formula; space group; case; theory; remark; result; measured
Be2FrBO3F2; R32; -; r²SCAN+D3(BJ); -; "lowest Γ-point phonon frequency excluding acoustic modes (imaginary reported as negative) 64.12 cm⁻¹; mean high-frequency relative permittivity 2.324; long-wavelength refractive index n_∞ averaged over polarisation directions 1.524; birefringence (n_e − n_o) -0.056"; -
scheelite-type zirconium germanate; -; -; PET-MAD-S 1.6 (machine-learned potential); -; cell volume per atom 10.5 Å³ per atom; volume 10.41 Å³/atom (diffraction)
Cu2NiMo; P4mm; -; DFT-PBEsol; -; K_0 208 GPa; -
In2Al4P3As3; P3m1; +2% biaxial strain in the (0001) plane; PET-OMAD-S (machine-learned potential); -; lowest Γ-point phonon frequency excluding acoustic modes (imaginary reported as negative) 34.80 cm⁻¹; -
MoVC; I-42d; -; PET-MAD-S 1.6 (machine-learned potential); -; lowest Γ-point phonon frequency excluding acoustic modes (imaginary reported as negative) -45.33 cm⁻¹; -
ZnCdSi2Sb3P; P1; -; DFT-HSE06; -; mean interatomic distance between antimony and its 4 nearest neighbouring atoms 2.656 Å; -
bismuth phosphate; Cmcm; -; BLYP; doubtful: it includes the strain energy of another functional's geometry; formation enthalpy -1.88 eV/atom; BiPO4 (monoclinic, P21/c): formation enthalpy -1173 kJ/mol
Ti2Al5Ag; Amm2; -; DFT-r2SCAN; -; "density of electronic states g(E) within roughly 0.4 eV on either side of the Fermi level 0.459 states/eV per atom; degree of spin polarisation around E_F 2.11 %; highest Γ-point phonon frequency of the simulation cell 362.9 cm⁻¹; largest on-site spin moment 0.352 μB; mixing enthalpy with respect to P63/mmc TiAg3 and P63/mmc TiAl3 -36.43 meV atom⁻¹"; -
In5P2As2Sb; Cm; -; DFT-PBEsol; -; calculated band gap E_g 0.00 eV; -
Ta2W3; R-3m; -; AM05; -; calculated band gap E_g 0.00 eV; -
Bi3Mg2As; C2; -; TPSS; doubtful: it relaxed to a cell whose proportions differ from the given one's by over 8%; cell volume per atom 30.1 Å³ per atom; -
Hf3Ba4O10; I4/mmm; at 8 gigapascals; DFT-r2SCAN; -; calculated band gap E_g 4.26 eV; -
Zn3CdSeS3; Amm2; -; Stillinger-Weber (force field); -; K_0 80 GPa; -
AgCuMg2Cs2Se4; C2/m; -; DFT (LDA); doubtful; harmonic average of the effective mass of holes over crystal directions 0.670 m0; -
1T-TaS2; P-3m1; +3.6% uniaxial strain along [11-20]; rVV10; -; "density of electronic states g(E) within roughly 0.2 eV on either side of the Fermi level 0.585 states/eV per atom; Fermi velocity averaged over the Fermi surface 4.727 10⁵ m/s; E(ε) − E(0) 10.64 meV atom⁻¹; uniaxial stress σ (positive in tension) 4.620 GPa"; -
gallium oxide; R3m; -; evGW0@PBEsol; -; calculated minimum direct energy gap 3.713 eV; Ga2O3 (β, monoclinic, C2/m): smallest direct gap 4.76 eV